Simulation summary

- TaRuSr2O6 (P4/mmm), (001)-plane biaxial strain: +1.6%: HSE03 calculated band gap 0.0 eV
- Al3Co (Pm-3m), +3% axial strain in the [111] direction: AM05 calculated band gap 0.0 eV
- Ga3PAs2 (P3m1), (0001)-plane biaxial strain: -0.75%: PBE calculated band gap 0.6 eV
- AgSbF4 (Cmmm): GW (G₀W₀@PBE) calculated band gap 3.5 eV
- β-Si3N4 (P63/m): r²SCAN calculated band gap 4.9 eV; vs measured: Si3N4 (amorphous): band gap 5.0 eV (298 K)
- LuYO3 (P3m1), +2.4% axial strain in the [0001] direction: GW (G₀W₀@PBE) (remark: doubtful: the result may have an error that comes from the set-up or the analysis) calculated band gap 4.4 eV
- W4Se5Te3 (P3m1), -1.5% axial strain in the [1-100] direction: HSE06 calculated band gap 1.1 eV
- AlInAs2 (P-4m2), keeping the InAlP2 lattice: HSE06 calculated band gap 1.9 eV
- PbHfO2S (P4/mmm), at 2.5 GPa: HSE06@PBE calculated band gap 2.0 eV
- BST 50/50 (I4mm): r2SCANh calculated band gap 3.1 eV; vs measured: Ba0.5Sr0.5TiO3 (alloy, Pm-3m): optical gap 3.96 eV (film)
- AlGaCu2O4 (P-3m1), (0001)-plane biaxial strain: +2.4%: GW (G₀W₀@PBE) (remark: doubtful: the k-points may have missed a band edge, or a crossing of bands) calculated band gap 2.5 eV; vs measured: unstrained CuAl0.5Ga0.5O2 (alloy, R-3m): band gap 2.84 eV (optical absorption)
- ZnHgSeTe (R3m), (0001)-plane biaxial strain: +1.2%: r2SCAN0+D4 calculated band gap 1.3 eV
- PbMg2Ca (P4/mmm), keeping the SrMg2Pb lattice: r²SCAN calculated band gap 0.0 eV
- Ti2BiKO6 (P4/mmm), keeping the KBiZr2O6 lattice: HSE03 calculated band gap 2.6 eV; vs measured: unstrained K0.5Bi0.5TiO3 (alloy, P4mm): optical gap 3.01 eV (ceramic, direct-gap Tauc plot, UV-visible Tauc plot)
- Pb6S5Se (P-3m1): HSEsol calculated band gap 0.7 eV
- ZnSiN2 (R3m), at 5 GPa: GW (G₀W₀@PBE) calculated band gap 2.2 eV